Computed values

According to r²SCAN+rVV10, Co3NiSi2 (010) (P2_1/m) (t_film = 7.3 Å) has an average DOS within approximately ±0.2 eV of the Fermi level of 1.153 states/eV per atom. At the PBE level, Pr2Co2I (P63/mmc) shows an E_f of -0.6 eV/atom. According to PBEsol, MnP-type NiSi (100) (Pnma) (t_film = 5.1 Å) has an average nearest-neighbour interatomic distance of 2.264 Å, a slab thickness between the outermost nuclei of 4.191 Å and a smallest interatomic separation of 2.248 Å. According to PBEsol, Ca2GaSn (010) (Amm2) (t_film = 4.5 Å) has an average DOS within approximately ±0.2 eV of the Fermi level of 0.653 states/eV per atom. At the LDA level, a neutral Si vacancy in SnPb2SiGe4 (Amm2) (32-atom cell, from the pure elements) (remark: doubtful: it includes the strain energy of another functional's geometry) shows a formation enthalpy of 2.8 eV. At the PBE level, Cs2Au2I5Br (Fmm2) shows a cell volume per atom of 44 Å³ per atom. At the r²SCAN level, AlN (110) (F-43m) (t_film = 10.8 Å) shows an average nearest-neighbour interatomic distance of 1.849 Å, a slab thickness between the outermost nuclei of 9.227 Å and a smallest interatomic separation of 1.779 Å. According to HSE06@PBE, Na2ZnGeO4 (110) (C222_1) (t_film = 10.9 Å) has a theoretical electronic band gap of 4.4 eV. At the PBEsol level, a neutral N vacancy defect (next to 4 Sc) in Sc2GaAlN4 (P3m1) (32-atom supercell) (remark: doubtful) shows a total magnetic moment per cell of 0.998 μ_B. According to r²SCAN+SOC, alpha′-Ag3In (111) (Pm-3m) (t_film = 7.3 Å) (remark: doubtful) has an average DOS within approximately ±0.2 eV of the Fermi level of 0.501 states/eV per atom. Experiment gives Sn (I41/amd) a mean surface energy of 0.685 J/m² (in Sn vapour, wire stretching). At the PBEsol level, β-Sn (100) (t_film = 14.6 Å) shows a surface formation energy of 0.6 J/m^2. According to PBEsol, Sn-site Sb in SnSi5 (I-4m2) (1 in every 5 substituted) (remark: doubtful) has a lattice parameter c of 16.91 Å. According to optB88-vdW, Zn-site Al (site 3 of 3) in MgZn5O6 (P-3m1) (x_Al = 6.67%) has a theoretical largest eigenvalue gap in the neighborhood of the Fermi level of 1.275 eV and a theoretical highest occupied to lowest unoccupied eigenvalue gap of 0.000 eV. According to PBE, the (001) surface of diamond-cubic Ge (Fd-3m) (8.6 Å film, hydrogen-capped) has an electron affinity χ of 3.8 eV. According to r²SCAN, a neutral Al-on-Te antisite defect in Al2CTe (R3m) (64 atoms per supercell, pure elements as reference) (remark: doubtful: it includes the strain energy of another functional's geometry) has a formation enthalpy of 1.7 eV. According to PBE+D3(BJ), a two-dimensional crystal of AlNbAs2Br2 (Pm) (1-layer slab) has an E_f of -0.3 eV/atom. At the PBEsol level, MoN (11-20) (P6_3/mmc) (t_film = 5.7 Å) shows an average nearest-neighbour interatomic distance of 2.065 Å, a slab thickness between the outermost nuclei of 4.083 Å and a smallest interatomic separation of 2.051 Å. At the PBE level, IrNi2Cu (Pmmm) shows a cell volume per atom of 12 Å³ per atom. According to r²SCAN, ScInN2 (11-20) (R-3m) (t_film = 14.8 Å) has a VBM depth below vacuum of 4.3 eV. Experiment gives bulk CsYHgSe3 (Cmcm) a band gap of 2.54 eV (single crystal, (001) face, single-crystal optical absorption). According to HSE06@PBE, CsYHgSe3 (110) (Cmcm) (t_film = 4.1 Å) has a theoretical electronic band gap of 2.8 eV. At the PBEsol level, Ga-site Si in Th2GaH4 (I4/mcm) (1 in every 6 substituted) shows an energy of substitution of -0.2 eV. At the HSEsol level, a neutral W vacancy defect (site 3 of 3) in W3MoSe8 (Pmm2) (24-atom supercell) (remark: doubtful) shows a total magnetic moment per cell of 0.000 μ_B. According to PBE+D4, NaCl-type InSe has an average DOS within approximately ±0.4 eV of the Fermi level of 0.452 states/eV per atom. According to PBE, the (11-20) surface of Cd3Se2Te (P3m1) (6.7 Å film) has an electron affinity χ of 4.1 eV. At the PBE level, a (11-20) film of Li3InGa (about 9 Å thick, with Cd for the outermost In) shows a work function Φ of 3.7 eV. According to PBE0@PBE, a two-dimensional crystal of Sb2Te3 (Pnma) (1-layer slab) has a VBM depth below vacuum of 5.4 eV. At the PBEsol level, In2AlAs2Sb (010) (Imm2) (t_film = 4.3 Å) shows a VBM depth below vacuum of 4.8 eV. As measured, AlAs (F-43m) has a shear modulus of 42.4 GPa, a Young's modulus of 116 GPa, a C11 of 119.9 GPa (zincblende), a C12 of 57 GPa, a C44 of 57.2 GPa (zinc blende, 300 K) and a Poisson's ratio of 0.3 (zincblende). At the GFN1-xTB (tight binding) level, zinc-blende AlAs (F-43m) shows a polycrystalline shear modulus in the Voigt-Reuss-Hill approximation of 27.50 GPa, a Hill-averaged Young's modulus of 72.71 GPa, an elastic stiffness constant C11 of 90.77 GPa, an elastic stiffness constant C12 of 56.61 GPa, an elastic stiffness constant C44 of 37.85 GPa and a Poisson's ratio (Hill) of 0.322. At the LDA level, LiZnSb (11-20) (P6_3mc) (t_film = 8.7 Å) shows an average nearest-neighbour interatomic distance of 2.616 Å, a slab thickness between the outermost nuclei of 6.796 Å and a smallest interatomic separation of 2.551 Å. At the PBE level, half-Heusler MgCuSn (110) (t_film = 8.8 Å) (remark: doubtful) shows an average DOS within approximately ±0.2 eV of the Fermi level of 0.575 states/eV per atom. According to PBE, RbAsF6 (11-20) (R-3) (t_film = 11.7 Å) has a surface formation energy of 0.1 J/m^2. At the r²SCAN level, Ge-site Sb (site 1 of 6) in SnSi5Ge6 (Pm) (1 in every 12 substituted) shows a lattice parameter a of 6.999 Å, a unit-cell parameter b of 4.025 Å, a lattice parameter c of 9.759 Å, an average distance from the dopant site to its 4 nearest neighbors of 2.609 Å and a relative variation of the volume per atom of 2.225 %.